Calculated properties

formula; symmetry; case; theory; cell volume per atom [Å^3/atom]; measured
AgIn; Pm-3m; -; PBEsol; 19.9; -
HgPb2Sn; Cm; at 6 GPa; r2SCAN; 25.8; -
Zn3Mg3S5Te; P3m1, #156; -; r2SCAN; 22.6; -
Zn3S2Se; P6_3mc, #186; -; Stillinger-Weber (force field); 20.9; -
rock-salt CsCl; Fm-3m; -; LAK; 42.2; volume 43.24 Å³/atom (diffraction)
MoHfSe3Te; P3m1, #156; (0001) in-plane biaxial strain of +3%; rev-vdW-DF2; 24.5; -
ScAlO3 (scandium aluminate); I4/mcm, #140; -; MACE-MPA-0+D3(BJ) (machine-learned potential); 9.4; ScAlO3 (Pnma): volume 9.30 Å³/atom (293 K, diffraction)
Nb3HfO8; Pmmm, #47; -; PBEsol; 11.9; -